Calculated properties

When CoGe [P6/mmm] is calculated with r2SCAN meta-GGA, the number of electrons in occupied 3d states per Co atom is 8.0, the barycentre of the filled part of the Co 3d band referenced to the Fermi energy is -1.91 eV, the number of electrons in occupied 4s states per Ge atom is 1.5, the barycentre of the filled part of the Ge 4s band referenced to the Fermi energy is -9.27 eV, the number of electrons in occupied 4p states per Ge atom is 2.8 and the barycentre of the filled part of the Ge 4p band referenced to the Fermi energy is -4.15 eV. We ran r2SCAN meta-GGA on Pd2PtAu8 [C2/m] and found that its DOS at the Fermi level is 0.28 per eV per atom. When O₆PuRa₂Yb [Fm3̄m] is calculated with r²SCAN+U, the mean atomic volume is 16.6 Å³ per atom. When InMg₄Sn₃ [Pmmm] is calculated with r2SCAN meta-GGA, the density of states at the Fermi level with spin-orbit coupling is 0.37 per eV per atom. We ran HSE06 hybrid DFT on CuSeTl [P4/nmm] and found that its computed bandgap energy is 0.39 eV. Experimentally, CuSeTl (P4/nmm) has a band gap of 0.56 eV (polycrystal, doped, Arrhenius fit of Hall carrier density). When C₁₀H₁₀ClCrNO₃ [P1̄] is calculated with r²SCAN + SOC, the hole-band spin splitting is 0.00 meV, the valence-band linear Rashba/Dresselhaus spin-splitting coefficient is 0.00 eV Å, the spin splitting Δ_CB is 0.00 meV and the spin-splitting strength α in the conduction band is 0.00 eV Å. We ran r²SCAN+U on Na2NpF8 [I4/mmm] and found that its mean atomic volume is 14.3 Å³ per atom. When GeMg₂NY [P4/mmm] is calculated with r2SCAN meta-GGA, the electric field gradient V_zz at Y is -14.7 ×10²¹ V/m², the asymmetry parameter of the electric field gradient at Y is 0.00, the electric field gradient V_zz at Mg is -3.94 ×10²¹ V/m², the asymmetry parameter of the electric field gradient at Mg is 0.24, the magnitude of the Mg quadrupole coupling constant is 19.0 MHz and the highest nuclear quadrupole resonance frequency of magnesium is 5.62 MHz.